First-principles data

According to MS-B86bl, InAl2P2Sb [No. 8] has an average volume per atom of 25.2 A^3/atom.
According to DFT-r2SCAN, Cd2Hg3Te5 [I-4m2] (remark: without LO-TO splitting) has a highest optical phonon frequency at Γ of 152 cm⁻¹.
At the optB88-vdW level, Zn2GeSiP4 [No. 82] (remark: doubtful) shows an electron effective mass m* of 0.47 m0.
At the DFT-PBEsol level, Co3Al2Ge [No. 65] shows a heat of formation of -0.48 eV/atom.
At the DFT-PBEsol level, ζ′-Au5Sn shows a heat of formation of -0.06 eV/atom. Measurements on it find a formation enthalpy of -34.8 kJ/mol (ζ′, hcp).
At the DFT-PBEsol level, Th2N2Se [No. 164] (uniaxially strained by -2% along [1-100]) (remark: without LO-TO splitting) shows a highest optical phonon frequency at Γ of 480 cm⁻¹.
At the AM05 level, RbCu3O2 [No. 164] shows a calculated energy band gap of 1.37 eV.
According to optB86b-vdW+U, scheelite-type calcium molybdate (biaxial ε_∥ = -2%, (001) plane) has an average volume per atom of 12.7 A^3/atom. In experiments on unstrained CaMoO4 (I41/a), the volume is 12.98 Å³/atom (diffraction).
According to DFT-PBEsol, BeCdSe2 [C2] has a highest Γ-point phonon frequency of the simulation cell of 490.4 cm⁻¹.
According to DFT-r2SCAN, AlBP2 [Pmn21] (+2.25% uniaxial strain along [100]) has an average volume per atom of 16.0 A^3/atom.
At the PET-OMat-S (machine-learned potential) level, VReP2 [No. 164] shows a G_Hill of 112.4 GPa, a VRH-averaged elastic modulus E of 277.1 GPa, a c11 of 237.4 GPa, a c12 of 81.83 GPa, a c13 of 170.6 GPa and a c33 of 361.6 GPa.
At the DFT-r2SCAN level, As2Te2Se [No. 71] (remark: without LO-TO splitting) shows a highest optical phonon frequency at Γ of 180 cm⁻¹.